First-principles data

Task: estimate the HSEsol result for 3C-SiC [F-43m] (+0.5% biaxial strain in the (001) plane).
Answer: theoretical band gap 2.10 eV
In experiments on unstrained SiC (3C, F-43m), the band gap is 2.36 eV (300 K).

Task: estimate the LDA result for TiNiSi [F-43m, cubic] (-1.2% strain applied along the [001] axis) (remark: doubtful).
Answer: hole mass (harmonic mean over directions) 1.062 m_e and uniaxial stress, positive in tension -2.931 GPa

Q: What does LAK give for Pb2SnSe3 [I4/mmm] (remark: doubtful: it includes the strain energy of another functional's geometry)?
A: The energy of formation is -0.53 eV per atom.

Task: estimate the r²SCAN result for epsilon-Ti2N.
Answer: resistivity times mean free path, ρλ (along c) 7.396 10⁻¹⁶ Ω m²

Q: What does LDA give for CsBiSe2 [R-3m, rhombohedral]?
A: The mean electron mass is 0.16 electron masses.

Q: What does GGA-PBEsol give for PtCu [Pmmn]?
A: The lattice constant a is 2.688 Å, the lattice constant b is 3.761 Å, the lattice constant c is 5.292 Å, the density is 16.06 g/cm³ and the mean distance to the nearest neighbour is 2.558 Å.
As measured, PtCu (hongshiite, R-3m) has a density of 15.63 g/cm³.

Task: estimate the PET-OMAD-S (machine-learned potential) result for CuAl2-type Cr2B.
Answer: elastic constant C44 194.4 GPa, Poisson's ratio (Hill average) 0.236, longitudinal speed of sound in a polycrystal 8.428 km/s, transverse speed of sound in a polycrystal 4.956 km/s and elastic Debye temperature 782.6 K
As measured, Cr2B (Cr2B intermetallic, Fddd) has a Debye temperature of 804 K (calorimetric, heat capacity).

Q: What does PET-OMAD-S (machine-learned potential) give for Cd3Se2Te [P-3m1, trigonal]?
A: The volume is 23.8 Å³ per atom.

Q: What does MACE-MPA-0 (machine-learned potential) give for RbN2 [I4/mmm, tetragonal] (at the lattice parameters of RbO2)?
A: The shear modulus (Hill average) is 11.90 GPa, the Young's modulus (Hill average) is 32.05 GPa, the elastic constant C11 is 47.81 GPa, the elastic constant C12 is 38.54 GPa, the elastic constant C13 is 6.25 GPa and the elastic constant C33 is 121.7 GPa.

Q: What does GGA-PBE give for InBP2 [P3m1, trigonal]?
A: The volume is 18.4 Å³ per atom.

Q: What does GGA-PBEsol give for rock-salt ScN [Fm-3m]?
A: The Poisson's ratio (Hill average) is 0.191, the longitudinal speed of sound in a polycrystal is 9.953 km/s, the transverse speed of sound in a polycrystal is 6.149 km/s and the elastic Debye temperature is 903.0 K.
When it is measured, the Debye temperature is 721 K.

Q: What does r²SCAN give for SnS [P42/mmc]?
A: The energy of formation is -0.13 eV per atom.
Experiment gives SnS (Pnma) a formation enthalpy of -101.8 kJ/mol (298 K).

Task: estimate the PET-OMAD-S (machine-learned potential) result for BaSrTe2 [P4/mmm, tetragonal].
Answer: bulk modulus 32 GPa

Q: What does GGA-PBEsol give for MgPt [P-6m2] (on the lattice of LiPt)?
A: The theoretical band gap is 0.00 eV.

Task: estimate the PBE+D4 result for Al [Fm-3m, cubic] ((001) in-plane biaxial strain of +1.5%) (remark: doubtful: the k-mesh, or the interpolation on it, may be too coarse).
Answer: energy relative to the unstrained cell 4.724 meV/atom and mean in-plane stress, positive in tension 2.680 GPa

Task: estimate the SevenNet-0 (machine-learned potential) result for VAs [P63/mmc, hexagonal].
Answer: energy of formation -0.47 eV per atom

Task: estimate the GW (G0W0@PBE) result for rock-salt LiI (-1% strain applied along the [001] axis).
Answer: theoretical band gap 6.00 eV
Measurements on unstrained LiI (NaCl structure, Fm-3m) find a band gap of 6.1 eV.

Task: estimate the revTPSS result for tetragonal rutile SnO2 ((001) in-plane biaxial strain of -3%).
Answer: volume 12.0 Å³ per atom
As measured, unstrained SnO2 (P42/mnm) has a volume of 11.92 Å³/atom (diffraction).

Task: estimate the HSE06@PBE result for rock-salt NaBr [Fm-3m, cubic].
Answer: theoretical band gap 5.34 eV
In the lab, it shows a band gap of 7.5 eV (NaCl structure, approximate value).

Q: What does r²SCAN give for hexagonal GaN (ε_biax = -2.25% in the (0001) plane, all other strains zero)?
A: The theoretical smallest direct gap is 2.739 eV.
When unstrained GaN (wurtzite, P63mc) is measured, the band gap is 3.4 eV (optical).

Task: estimate the GGA-PBE result for Al3BN4 [P-43m, cubic].
Answer: longitudinal speed of sound in a polycrystal 11.29 km/s, transverse speed of sound in a polycrystal 6.671 km/s and elastic Debye temperature 1043 K

Task: estimate the r²SCAN result for LuPd2Sn [Fm-3m, cubic].
Answer: volume 18.6 Å³ per atom
When it is measured, the volume is 18.34 Å³/atom (diffraction).

Q: What does PET-MAD-S 1.6 (machine-learned potential) give for Zr2RuB [P63/mmc]?
A: The bulk modulus is 139 GPa.

Task: estimate the GGA-PBEsol result for MgZnO2 [P-6m2] (+2% uniaxial strain along [1-100], other dimensions held).
Answer: mean distance to the nearest neighbour 2.024 Å, shortest distance from Zn to its first shell of neighbours 2.024 Å and longest distance from Zn to its first shell of neighbours 2.141 Å

Task: estimate the revPBE result for LaIrSi3 [I4mm, tetragonal].
Answer: density of states within about 0.2 eV of the Fermi level 0.320 states/eV per atom

Task: estimate the r²SCAN result for CsCl-type TiRu.
Answer: resistivity at 300 K 5.3 μΩ cm

Q: What does GGA-PBEsol give for zinc-blende BeSe?
A: The shear modulus (Hill average) is 53.80 GPa, the Young's modulus (Hill average) is 131.8 GPa, the elastic constant C11 is 131.6 GPa, the elastic constant C12 is 54.29 GPa and the elastic constant C44 is 67.12 GPa.

Task: estimate the GGA-PBEsol result for face-centered cubic Pb (1 GPa).
Answer: volume 29.5 Å³ per atom
When Pb (Fm-3m) at ambient pressure is measured, the volume is 30.32 Å³/atom (diffraction).

Task: estimate the GGA-PBEsol result for TiCoCu2 [P4mm, tetragonal].
Answer: energy of formation -0.12 eV per atom

Task: estimate the optB88-vdW result for Pt2CuIn [P4/mmm] (on the lattice of Pt2CuAl).
Answer: density of states within about 0.2 eV of the Fermi level 0.194 states/eV per atom and mean Fermi velocity 7.723 10⁵ m/s

Q: What does GGA-PBEsol give for sphalerite-type CdSe ((001) in-plane biaxial strain of -1.6%)?
A: The density is 5.684 g/cm³, the mean distance to the nearest neighbour is 2.629 Å, the shortest distance from Cd to its first shell of neighbours is 2.629 Å, the longest distance from Cd to its first shell of neighbours is 2.629 Å and the strain normal to the (001) plane is 2.289 %.
As measured, unstrained CdSe (zincblende, F-43m) has a density of 5.74 g/cm³ (300 K).

Q: What does GGA-PBE give for 3R-AgInO2?
A: The volume is 15.6 Å³ per atom.
Experiment gives it a volume of 14.63 Å³/atom (diffraction).